First-principles data

rVV10 run on HfTaSe4 in C2/m finished: volume per atom = 24.2 Å³/atom
DFT-PBEsol run on HfNi2Si2 in I4/mmm, tetragonal finished: volume per atom = 13.2 Å³/atom
optB86b-vdW run on Al2NP in Pmm2, orthorhombic finished: volume per atom = 14.7 Å³/atom
DFT (r2SCAN) run on BaP2O6 in P-31m, trigonal finished: volume per atom = 11.8 Å³/atom; vs lab value: BaP2O6 (P212121): volume = 14.08 Å³/atom (diffraction)